DFT results

1. ordered WSe1.5Te0.5 (P3m1, No. 156), -0.5% biaxial strain in the (0001) plane: rev-vdW-DF2 average volume per atom 21.6 Å³/atom
2. Ag1 As1 Au1 K4 Sb1 (Cm, No. 8), -0.75% biaxial strain in the (001) plane: PBEsol average volume per atom 30.7 Å³/atom
3. Sr2ZrRuO6 (P4/mmm): PBEsol (remark: not the ground state) average volume per atom 13.0 Å³/atom
4. TaVO5 (Pm), at 4.5 GPa: PET-MAD-S 1.6 (machine-learned potential) average volume per atom 11.8 Å³/atom; vs measured: TaVO5 (Pnma) at ambient pressure: volume = 16.19 Å³/atom (diffraction)
5. rock-salt titanium(III) nitride (Fm-3m, No. 225), at 12 GPa: PET-OMat-S (machine-learned potential) average volume per atom 9.2 Å³/atom; vs measured: TiN (Fm-3m) at ambient pressure: volume = 9.51 Å³/atom (diffraction)
6. TlCl (Fm-3m): PBE average volume per atom 34.7 Å³/atom; vs measured: TlCl (Pm-3m): volume = 29.68 Å³/atom (diffraction)
7. Ba3 O5 Ti1 (I4/mcm, No. 140), -0.5% biaxial strain in the (110) plane: PET-OMAD-S+D3(BJ) (machine-learned potential) average volume per atom 16.6 Å³/atom
8. rutile titanium(IV) oxide, at 4.5 GPa: PBEsol+U average volume per atom 10.5 Å³/atom; vs measured: TiO2 (P42/mnm) at ambient pressure: volume = 10.40 Å³/atom (diffraction)